compound  symmetry  functional  atomic volume [Å3/atom]  experimental value
V3Zn3Al  #176  DFT (r2SCAN)  13.7  -
Lu5Ir2  #15  DFT (r2SCAN)  24.1  volume = 23.72 Å³/atom (diffraction)
Mg2LaY2  #63  DFT-PBEsol  28.7  -
Hf3SSe5  #8  HSE06+D3  25.1  -
Sr2HfZrO6  I4/m  DFT (r2SCAN)  13.8  -
ordered Ba0.25Sr0.75Se0.75Te0.25  #71  DFT (r2SCAN)  34.3  -
Na2AlScSe4  #10  PET-OMat-S (machine-learned potential)  22.6  -
ordered Hg0.25Zn0.75S0.75Te0.25  #156  DFT-PBEsol  22.8  -
ScNi2Pt2Zn  #44  DFT-PBEsol  14.4  -
Co4Pt2Cu  #166  PET-OMat-S (machine-learned potential)  12.7  -
NbNiSi2  P4/nmm  MACE-MPA-0 (machine-learned potential)  14.0  -
ordered Al0.625In0.125Ga0.25Te0.5Se0.5  #6  HSE06+D3  28.8  -
AlBNSb  #156  DFT (r2SCAN)  14.5  -
LiCuGa2Se4  I-42m  PBEsol+D3  21.7  -
ordered Ba0.25Sr0.75PdTe  #5  DFT-PBEsol  26.9  -
Ag7AuCuSn2  #8  HSEsol  17.3  -
V7WMo4Pd4  #107  DFT-PBEsol  14.1  -
CsLiTeCl6  #149  DFT (r2SCAN)  33.6  -
Y9Zn2Ga  #65  SG4  26.9  -
Sr2Ag2Ga  #15  r2SCAN+rVV10  26.0  -
K2MgH3F  #71  DFT (r2SCAN)  15.5  -
Y3Ru2Au  #123  DFT (r2SCAN)  20.7  -
MgCd2Te2Se  #1  PET-OMat-S (machine-learned potential)  33.3  -
ordered Mg0.5Cd0.5Pt2Ga  #65  DFT-PBEsol  15.2  -
Tl3AsSe3  #160  DFT (r2SCAN)  30.1  volume = 28.50 Å³/atom (diffraction)
SrGaSiH  #156  DFT (r2SCAN)  18.7  volume = 19.00 Å³/atom (diffraction)
ordered GaAlTe1.5Se1.5  #1  DFT-PBEsol  27.4  -
LaIrZn  Imma  DFT (r2SCAN)  19.2  -
LaAuZn2In  #119  DFT-PBEsol  20.8  -
K2CaSn2S4  #12  DFT-PBEsol  30.0  -
LaTaO4  #13  hybrid DFT (HSE06)  13.7  LaTaO4 (Cmc21): volume = 13.61 Å³/atom (diffraction)
LaSc3N2O3  #8  DFT (r2SCAN)  14.2  -